DFT results

At the r²SCAN+rVV10 level, Ba11Bi4Te5 [Cc] shows a bulk modulus of 29 GPa.

At the r2SCAN level, Mn2Co2Al7 [C2/m] shows a bulk modulus of 122 GPa.

At the DD-RSH-CAM with spin-orbit coupling level, AgCd2AlS4 [I-42m] shows a theoretical excess of the least direct gap over the band gap by DD-RSH-CAM of 0.03 eV.

At the r2SCAN level, Mg16Zn16Te31S(1 0 0) [Cmm2] shows a surface energy of 0.33 J/m².

According to r²SCAN+rVV10, Mg3Se2S [C2] has a net moment of 0.00 μB per atom.

At the HSE06 with spin-orbit coupling level, In8AsP7 [Pm] shows a theoretical band gap of 1.25 eV.

According to r2SCAN, Nb3MoMnBeSi2 [C2/m] has a largest atomic moment of 2.72 μB, a magnetisation of 0.00 T, a size of the spin polarisation at Fermi level of 0.00 % and a lead of parallel spins over the best other order of -61 meV per magnetic atom.

According to r2SCAN, the (100) surface of TlAgMgHgSe4 [I-4] has a surface energy of 0.43 J/m².

According to r²SCAN, against HSE06's band edges, a Zr atom occupying a Nb lattice site in ordered Cu3Ta0.2Nb0.8S4 [P-42m] has a defect's deepest level, from the nearer band edge of 0.16 eV, a defect's acceptor level, above the valence-band top of 0.16 eV, a defect's classical barrier to capture of 75.76 eV and a peak energy of the acceptor's emission of 2.44 eV.

According to HSE06, K2Ra2BaO4 [R-3m] has a theoretical least direct gap of 3.68 eV and a theoretical band gap with spin-orbit coupling of 3.27 eV.

According to r²SCAN+rVV10, ZnHfN2 [P3m1] has a volume of 12.0 Å³ per atom.

At the r²SCAN+U level, VSbO5 [Pnma] shows an energy of formation of -1.94 eV per atom.

According to r²SCAN+rVV10, GaSn2Bi [I-42d] has a volume of 33.4 Å³ per atom.

At the r2SCAN level, HfZnP2 [P3m1] shows an energy of formation of -0.76 eV per atom.

At the an estimate of Ce³⁺'s light (PBEsol ΔSCF and a learned potential's force constants) level, Gd5Sc3O12 [R-3] (site: Gd1) shows an estimated Stokes shift of Ce³⁺ of 0.38 eV and an estimated width of each of Ce³⁺'s two emission bands at 300 K of 267 meV.

At the a learned potential, on slabs that it relaxed and DFT didn't level, SrCo2Ni3 [P6/mmm] shows a mean surface energy of the equilibrium shape, from slabs that a learned potential relaxed and DFT didn't of 1.62 J/m², a share of the equilibrium shape on its main form of face, from slabs that a learned potential relaxed and DFT didn't of 27 %, a flatness of the equilibrium shape, from slabs that a learned potential relaxed and DFT didn't of 1, an elongation of the equilibrium shape, from slabs that a learned potential relaxed and DFT didn't of 1.14 and a sphericity of the equilibrium shape, from slabs that a learned potential relaxed and DFT didn't of 0.98.

According to r2SCAN, Pr2PdSnO7 [Imma] has a volume of 13.4 Å³ per atom.

According to r2SCAN, KAlP2(1 0 0) [C2221] has a surface energy of 0.24 J/m².

At the HSEsol level, GeSi6 [C2] shows a theoretical least direct gap of 1.74 eV, a theoretical band gap with spin-orbit coupling of 1.52 eV, a density of 2.81 g/cm³ and an energy above competing phases of 39 meV/atom.

At the PBEsol level, Sc4Al2O9 [P21/c] shows a density of 3.67 g/cm³ and an energy above competing phases of 104 meV/atom.

At the r2SCAN level, Ti2TaW2C5 [P63/mmc] shows a net moment of 0.00 μB per atom.

According to r²SCAN+rVV10, PtSn2Se2 [P21/c] (no spin) has an energy of formation of -0.53 eV per atom.

At the r2SCAN level, C in an interstitial position in Hf4Ni15Sn [P4/mmm] shows a binding energy of one added C atom of -1.38 eV, a volume that one added C atom takes up of 8.1 Å³ and a change of the cell's net moment with one C atom added of 0.00 μB.

According to r2SCAN, interstitial O in Cs16W7O29 [P1] has a volume that one added O atom takes up of -6.6 Å³ and a change of the cell's net moment with one O atom added of 0.00 μB.